Simulation summary

Crystal & Space group & System & Method & Calculated max. energy gap near EF [eV] & Calculated energy gap between occupied and unoccupied states [eV] & observed \\
\hline
MgHfTa2O8 & P2, no. 3 & - & HSE06@PBE & 5.780 & 5.780 & - \\
TiO2 & P6_222, no. 180 & neutral oxygen vacancy (VO), 27-atom cell & r2SCAN & 2.797 & 1.044 & TiO2 (TiO2(B)): band gap 3.0 eV (n-type) \\
MoSeTe & P-6m2, no. 187 & tungsten incorporated on the molybdenum sublattice (WMo) (next to 6 Te), 1 in 8 & HSE03 & 0.858 & 0.858 & - \\
h-ScN & P63/mmc & Sb substituting for N, 1 in 16 & r2SCAN & 0.338 & 0.338 & undoped ScN (Fm-3m): band gap 0.9 eV \\
Mg2CdZnO4 & P4/mmm & neutral Mg-on-Cd antisite, 32-atom cell & PBE+D4 & 0.477 & 0.477 & - \\
LaAs3O9 & C222_1, no. 20 & - & PBEsol+D3 & 2.916 & 2.916 & - \\
CaH4CdO4 & - & free-standing 2D crystal & HSE06@PBE & 4.423 & 4.423 & - \\
ordered Ge0.3Si0.7 & Imm2, no. 44 & arsenic incorporated on the germanium sublattice (AsGe) (site 1 of 3), 16.7% As & r2SCAN & 0.568 & 0.000 & Ge0.3Si0.7 (alloy, amorphous): optical gap 1.5 eV (film, hydrogenated (a-Si1-xGex:H)) \\
Si8C5Ge3 & P-4 & As substituting for C (site 4 of 4), 1 in 10 & PBEsol & 0.201 & 0.000 & - \\
LaAlO3 & I4/mcm & neutral Al-on-La antisite, 40-atom cell & r2SCAN & 4.464 & 4.464 & undoped LaAlO3 (perovskite): band gap 5.6 eV (d-state bandgap) \\
ordered InP0.4As0.6 & Imm2, no. 44 & neutral interstitial oxygen (O_i), 30-atom cell & HSE06 & 0.510 & 0.510 & InP0.4As0.6 (alloy, F-43m): band gap 0.79 eV (film, 77 K, photoluminescence) \\
In3P2As & Imm2, no. 44 & - & HSE06 & 0.998 & 0.998 & - \\